DFT results

Hf-Co-Au compound Hf3Co2Au3 [P-62m, #189], (10-10) face, 18.0 Å film; N12; theoretical VBM–CBM gap: 0.00 eV
Hf-Ni-Pd-Sn compound Hf4Ni7PdSn4 [P-43m, #215]; rev-vdW-DF2; D(E) averaged from about 0.4 eV below to about 0.4 eV above EF: 0.538 states/eV per atom
In4GaAlN6 [P3], neutral N vacancy (next to 1 Ga and 3 In), 36-atom cell; r2SCAN meta-GGA; average displacement of first-nearest-neighbor atoms away from the defect site: -0.055 Å; largest host-atom relaxation distance: 0.203 Å
CmCl3 [P63/m, #176]; DFT (PBEsol); polycrystalline shear modulus in the Voigt-Reuss-Hill approximation: 21.47 GPa; polycrystalline Young's modulus (Hill): 54.54 GPa; C11: 55.69 GPa; C12: 19.04 GPa; C13: 37.29 GPa; C33: 77.17 GPa
zirconium chromium germanide (ZrCr6Ge6) [P6/mmm, #191], (10-11) face, 3.8 Å film; r2SCAN+rVV10 (remark: doubtful: it includes the strain energy of another functional's geometry); specific surface energy: 1.80 J/m2
Nb-Pt compound Nb2Pt [P4/nmm, #129]; r2SCAN meta-GGA; volume: 17.2 Å³ per atom
Mn2GeI6 [P-31m, #162]; SCAN+rVV10 (remark: not the ground state); total magnetic moment per atom: 1.11 μB/atom
Ba3Y4O9 [R3]; SevenNet-l3i5 (machine-learned potential); E_form: -3.16 eV per atom
Mn-Fe-Ni compound Mn4FeNi15 [P4/mmm, #123]; HSE06 hybrid DFT; E_form: -0.26 eV per atom
titanium silicide (Ti10Si7) [P-31m, #162], neutral silicon interstitial, 34-atom cell; r2SCAN meta-GGA; largest host-atom relaxation distance: 0.077 Å
AgCd2GaS2Se2 [Pm, #6], neutral cadmium vacancy (site 2 of 2), 32-atom cell; B3PW91; theoretical widest gap in the density of states around EF: 0.497 eV
Ge6SSe4Te [P3m1, #156], neutral sulfur-on-selenium antisite defect (site 1 of 4), 36-atom cell, from the pure elements; SevenNet-l3i5 (machine-learned potential); ΔEf: 0.03 eV
NbW2S5Te, neutral S vacancy (site 4 of 5) in a sheet, 27-atom cell; HISS+SOC; D(E) averaged from about 0.4 eV below to about 0.4 eV above EF: 0.153 states/eV per atom
calcium titanium oxide (CaTi4O8) [R-3m, #166], neutral titanium vacancy (site 1 of 2), 26-atom cell; DFT-LDA; D(E) averaged from about 0.4 eV below to about 0.4 eV above EF: 0.561 states/eV per atom
chromium rhodium nitride (Cr2RhN) [P-6m2, #187], neutral nitrogen vacancy, 36-atom cell; HSE06 hybrid DFT; D(E) averaged from about 0.4 eV below to about 0.4 eV above EF: 0.662 states/eV per atom
(110)-oriented La5NS4 surface [I4/mmm, #139], 8.6 Å film; r2SCAN+rVV10; D(E) averaged from about 0.2 eV below to about 0.2 eV above EF: 0.343 states/eV per atom
iridium nickel germanide (Ir2NiGe4), thin film exposing the (001) face, about 11 Å thick (on the ordered crystal's own axes), with Pt for the outermost Ir; MS1; workfunction: 4.80 eV
lithium orthoniobate [Pmn21, #31]; HSE06 hybrid DFT; theoretical lowest direct band-gap energy E_dir: 7.277 eV
scandium palladium silver oxide (Sc3PdAg3O8) [C2/m, #12], neutral silver vacancy (site 2 of 2), 30-atom cell; DFT (PBEsol) (remark: doubtful); total spin moment ms of the cell: 0.108 μ_B; largest local magnetic moment (spin contribution): 0.024 μ_B
(010)-oriented Ca2GaGeAs surface [P21/m, #11], 4.1 Å film; HSE12; ionization potential (IP): 3.10 eV
Ba-Mg-Au compound BaMgAu2 [R-3m, #166], (10-10) face, 8.1 Å film; r2SCAN meta-GGA; workfunction: 3.12 eV
PbBiO2F [P21/m, #11]; SevenNet-l3i5 (machine-learned potential); E_form: -1.58 eV per atom
In6Ga4As5P3Sb2 [Cm]; DFT-LDA (remark: doubtful: it includes the strain energy of another functional's geometry); E_mix (ref. In3Ga2P4Sb and In3Ga2As4Sb, both R3m): 4.629 meV atom⁻¹
rubidium magnesium iron hydride (Rb2MgFeH6) [P-3m1, #164], neutral iron interstitial, 60-atom cell, from the pure elements; DFT (PBEsol); ΔEf: 3.54 eV
copper(III) fluoride, bromine dopant on a fluorine site in a sheet, 1 in 24; DFT (PBEsol) (remark: doubtful: two programs disagree under PBEsol); total spin moment ms of the cell: 16 μ_B; largest local magnetic moment (spin contribution): 1.093 μ_B
barium silver oxide (Ba2AgO3) [Immm, #71]; r2SCAN meta-GGA; a-axis lattice constant: 3.749 Å; b-axis length: 4.306 Å; unit-cell parameter c: 13.52 Å
WMoCrC3 [P3m1], (11-20) surface, 7.1 Å film; r2SCAN+rVV10; specific surface energy: 3.96 J/m2
Ti-Ru-Pt-Al compound Ti2Ru4PtAl3 [Cm, #8], gallium dopant on an aluminum site (next to 3 Al, 8 Ru and 3 Ti), 1 in 9; HSE06 hybrid DFT; energy of substitution: 0.69 eV
francium lithium indium chloride (Fr2LiInCl6) [Fm-3m, #225], neutral lithium vacancy, 40-atom cell; r2SCAN meta-GGA; average displacement of first-nearest-neighbor atoms away from the defect site: 0.088 Å; largest host-atom relaxation distance: 0.088 Å
AgGaSe2 [P-4m2]; r2SCAN meta-GGA; volume: 24.8 Å³ per atom; vs measured: AgGaSe2 (I-42d): volume = 24.26 Å³/atom (diffraction)
vanadium chromium manganese germanide (VCrMnGe) [F-43m, #216], neutral chromium-on-vanadium antisite defect, 32-atom cell, from the pure elements; r2SCAN meta-GGA (remark: doubtful: the run may have ended in a false, metastable or unconverged electronic or spin state); ΔEf: 1.52 eV
Sr2CuSi2O7 [P-421m, #113], potassium dopant on a strontium site, 1 in 8; HSE06 hybrid DFT; theoretical energy gap between occupied and unoccupied states: 0.637 eV; total spin moment ms of the cell: 5 μ_B; largest local magnetic moment (spin contribution): 0.885 μ_B